DFT results

formula  space group  case  theory  remark  result  lab value
La2MoO2  I4/mmm  -  GGA-PBEsol  -  computed band gap 0.00 eV  -
Sr2Pd3ZnGe4  P-4m2  -  SevenNet-l3i5 (machine-learned potential)  -  shear modulus (Hill average) 17.27 GPa; Young's modulus (Hill average) 48.11 GPa; elastic constant C11 96.21 GPa; elastic constant C12 51.99 GPa; elastic constant C13 72.01 GPa; elastic constant C33 101.1 GPa  -
CsKTeF6  P312  +2.4% shear strain between [0001] and [11-20]  r²SCAN  -  median energy of the optical transitions 9.279 eV; energy relative to the unstrained cell 0.160 meV/atom; shear stress 0.109 GPa  -
C10H11NTe  P-1  1 GPa  r²SCAN+D4+SOC  -  volume 9.8 Å³ per atom  C10H11NTe (P-1) at ambient pressure: volume = 11.24 Å³/atom (294 K, diffraction)
C3H12GaN  R3m  8 GPa  LDA  -  computed band gap 4.57 eV  -
MnFe3Se4  P-42m  -  HSE  doubtful  volume 24.9 Å³ per atom  -
InGeS3  P-31m  -  rev-vdW-DF2  without LO-TO splitting  top optical phonon 370 cm⁻¹  -
NbMo3S3Se5  P3m1  1 GPa  rev-vdW-DF2  -  volume 19.4 Å³ per atom  -
Ga2B2NAs3  Amm2  -  HSE  -  volume 15.4 Å³ per atom  -
Nb3W3Mo2  Cmm2  -  HSE  -  volume 16.3 Å³ per atom  -
AuAl  Cmmm  -  GGA-PBEsol  -  density 11.22 g/cm³; mean distance to the nearest neighbour 2.657 Å; lattice constant a 4.488 Å; lattice constant b 5.190 Å; lattice constant c 2.846 Å; mean distance from the Al site to its 12 nearest neighbours 2.918 Å  AuAl (monoclinic B31, P21/m): density = 10.7 g/cm³
CuZnAlSe3  Cm  -  GGA-PBEsol  doubtful  hole mass (harmonic mean over directions) 0.258 m_e  -
Y4HfAu5  P4/mmm  -  HSE  -  computed band gap 0.00 eV  -
Hf3Zr6Ti3Fe2Se4  P31m  -  HSE  -  density of states within about 0.4 eV of the Fermi level 0.474 states/eV per atom  -
V4W3  R-3m  -  GGA-PBEsol  -  density of states within about 0.2 eV of the Fermi level 0.981 states/eV per atom  -
NaP3O8  C2/m  uniaxially strained by -1% along [001]  CHGNet 0.3.0 (machine-learned potential)  -  volume 11.3 Å³ per atom  -
MgTi2Pt9  P4/mmm  -  SevenNet-l3i5 (machine-learned potential)  without LO-TO splitting  top optical phonon 268 cm⁻¹  -
In3Ga3N2As4  P3m1  -  GGA-PBEsol  -  energy of formation -0.09 eV per atom  -
ZnSnO3  R32  -  rMS-RPBEl  -  mean electron mass 0.18 electron masses  -
C4H8N2O4  C2/m  6 GPa  HSE06+BSE  -  binding energy of the lowest direct exciton 2.362 eV; energy of the lowest bright exciton 3.919 eV  -
La4Ge2SSe  P2/m  -  GGA-PBEsol  -  density of states within about 0.4 eV of the Fermi level 0.472 states/eV per atom  -
MnCo2Fe9  P4/mmm  -  GGA-PBEsol  doubtful  lowest optical phonon at the zone centre (negative if imaginary) 133.7 cm⁻¹  -
SnTiSe4  P-42c  -  LDA  -  reflectance at 589 nm 38.34 %; refractive index at 589 nm 3.618; extinction coefficient at 589 nm 1.465; refractive index at 193 nm 1.624; extinction coefficient at 193 nm 1.349  -
beta-WB  -  biaxial ε∥ = +1.2%, (001) plane  PET-OMAD-S (machine-learned potential)  -  volume 10.4 Å³ per atom  unstrained WB (I41/amd): volume = 10.27 Å³/atom (diffraction)
BaCa3Rh6Cu2  R3m  uniaxially strained by -3.6% along [0001]  HSE12s  -  density of states within about 0.4 eV of the Fermi level 0.549 states/eV per atom; energy relative to the unstrained cell 9.596 meV/atom; uniaxial stress, positive in tension -4.781 GPa  -
La3CuSnSe7  P63  biaxial ε∥ = +2%, (0001) plane  r²SCAN  -  strain normal to the (0001) plane -2.086 %  -
Fe8P2Sb5As  Cm  -  GGA-PBEsol  doubtful  energy of formation -0.13 eV per atom  -
TiCoCu  I4mm  -  TPSS  -  density of states within about 0.2 eV of the Fermi level 0.816 states/eV per atom; mean Fermi velocity 1.883 10⁵ m/s; largest spin moment on one atom 0.001 μB  -
Ni2Pd8Ga  C2/m  in the ferromagnetic phase  OFR2  doubtful: it includes the strain energy of another functional's geometry  energy of formation -0.14 eV per atom  -
LiAs3O8  C2/m  biaxial ε∥ = +3%, (001) plane  r²SCAN  -  volume 12.1 Å³ per atom  -
NiIn2SnO6  R3  -  r²SCAN  -  lattice constant a 5.374 Å; lattice constant c 14.22 Å; density 7.045 g/cm³; mean distance to the nearest neighbour 2.065 Å  -
PdGeS  Pca21  biaxial ε∥ = +1.5%, (010) plane  HSE  -  onset of strong absorption (10 per μm) 1.262 eV; reflectance at 589 nm 47.26 %; refractive index at 589 nm 4.761; extinction coefficient at 589 nm 1.708; refractive index at 193 nm 1.664; extinction coefficient at 193 nm 1.843  -